Calculated properties

We ran r²SCAN on Hf2CoCuGe2 (Pmc2_1) and found that its largest atomic moment is 1.07 μB, its magnetisation is 0.00 T, its size of the spin polarisation at Fermi level is 0.00 % and its lead of parallel spins over the best other order is -33 meV per magnetic atom.
We ran a learned potential, harmonic, on a structure that the potential relaxed and DFT didn't on Zr5Pt3 (P6_3/mcm) and found that its lowest optical phonon at Γ (negative if imaginary) by a learned potential is 43 cm⁻¹, its highest phonon at Γ without the LO shift by a learned potential is 283 cm⁻¹, its lowest phonon among the waves that double the cell (negative if imaginary) by a learned potential is 42 cm⁻¹, its most imaginary phonon (negative, or 0 if there is none) by a learned potential is 0 cm⁻¹, its top of the phonon spectrum by a learned potential is 283 cm⁻¹ and its mean phonon frequency by a learned potential is 129 cm⁻¹.
We ran spin-polarised G₀W₀@r2SCAN+U on BaFeTeO6 (P312) (start: r²SCAN+U) and found that its margin from the conduction edge up to the lowest empty d level by G0W0 from r2SCAN+U is 1.14 eV.
When Mn2VGa (P4/mmm) is calculated with r²SCAN, the bulk modulus is 104 GPa.
When YNi2Ga3 (P6/mmm) is calculated with r²SCAN, the calculated band gap is 0.0 eV.
We ran HSE on orthorhombic inverse perovskite Sr3SiO and found that its calculated band gap is 0.8 eV. As measured, it has a band gap of 0.84 eV (powder, diffuse reflectance).
We ran r2SCAN+rVV10 on CsK(OH)2 (I4/mcm) and found that its formation energy is -1.4 eV per atom.
We ran r²SCAN on the Zn2GeS4 (211) surface (Pmn2_1) and found that its surface energy is 0.5 J/m².
When Zr2Si (I4/mcm) is calculated with HSE, the bulk modulus in HSE06 is 136 GPa, the shear modulus in HSE06 is 101 GPa and the Young's modulus in HSE06 is 242 GPa.
When La3N2Cl3 (Cmmm) is calculated with r2SCAN+rVV10, the volume is 24 Å³ per atom.
When Li2CaSiSe4 (I-42m) is calculated with diffusion Monte Carlo on cohesion (with LDA's fixed nodes), the cohesive energy by diffusion Monte Carlo is 3.88 eV per atom.
We ran r2SCAN+DMFT at 600 K with a fixed double counting on Nb2Mn3Co (P6_3/mmc) and found that its magnetic ions' share of the states at the poorer edge of the gap by DMFT, taken as 0 if there is no gap or a wide band sets it is 0.00 %.